r2SCAN meta-GGA run on AlB2N2Sb (Imm2) finished: theoretical band gap = 0.0 eV
HSE06 hybrid DFT run on N8Sc7Y (R-3m) finished: theoretical band gap = 0.9 eV
B3LYP run on CoTeCl (P21/m) finished: theoretical band gap = 2.0 eV
HSE06+D3 run on ClHSTi (R3m) finished: theoretical band gap = 2.1 eV
r2SCAN+D3(BJ) run on N3Zn (P2_1/c), same cell size and shape as HgN3 (remark: doubtful: a control may not isolate what it is meant to, or may not be quite as described) finished: theoretical band gap = 2.7 eV
RS-DDH run on ClLiO2 (P4_2/ncm) finished: theoretical band gap = 6.1 eV
TM run on BiCaPSr2 (P4/mmm) finished: theoretical band gap = 0.0 eV
r2SCAN+rVV10+SOC run on GaNi3 (I4/mmm), ε_[110] = +0.75%, uniaxial finished: theoretical band gap = 0.0 eV; vs experimental value: unstrained GaNi3 (Cu3Au type, Pm-3m): band gap 0 eV (a metal, no gap)
HSE06 hybrid DFT run on NiAs-type TeTi (P6_3/mmc), pressurized to 4.5 GPa finished: theoretical band gap = 0.0 eV
evGW0@r2SCAN run on NbO7Y3 (Cmcm) finished: theoretical band gap = 4.9 eV
r2SCAN meta-GGA run on Cr2GeMo (Ama2), (010) biaxial strain, ε = -1% finished: theoretical band gap = 0.0 eV
DD-RSH-CAM run on Ca2HgO2I2 (C2/m), on the lattice of Ca2HgO2Br2 finished: theoretical band gap = 3.9 eV
PBEsol+DMFT run on RhSc2V3 (R-3m) finished: theoretical band gap = 0.0 eV
HSE06 hybrid DFT run on AgLa2Lu (I4/mmm) finished: theoretical band gap = 0.0 eV
HSE06 hybrid DFT run on MoPt2SnTe8 (P2/m) finished: theoretical band gap = 0.0 eV
SOGGA run on C3Ti3Zr (Cmcm), same cell size and shape as Ti3VC3 finished: theoretical band gap = 0.0 eV
DFT (PBEsol) run on As2Cs3In3 (R-3m), same cell size and shape as Cs3In3P2 finished: theoretical band gap = 0.0 eV
HSE06 hybrid DFT run on Sc2AlGaN4 (Pm), at 20 GPa finished: theoretical band gap = 2.8 eV
HSE06@PBE run on Lu3O14Ta2Y3 (C2), +2.4% [010]/[001] shear strain finished: theoretical band gap = 5.5 eV
HSE06@PBE run on PbS2Zn (P3m1), pressurized to 2 GPa finished: theoretical band gap = 1.3 eV
GW (G₀W₀@PBE) run on B3 MgTe finished: theoretical band gap = 3.7 eV; vs experimental value: band gap 3.67 eV (2 K)
evGW@r2SCAN run on Mo2SSe2Te (P3m1), +2% biaxial strain in the (0001) plane finished: theoretical band gap = 0.7 eV
HISS run on C10H10Cl4N2Pt (C2/m), at 1 GPa finished: theoretical band gap = 2.6 eV
HLE17 run on scheelite-type YVO4 (I41/a) finished: theoretical band gap = 2.8 eV; vs experimental value: YVO4 (I41/amd): optical gap 4.0 eV (approximate absorption edge)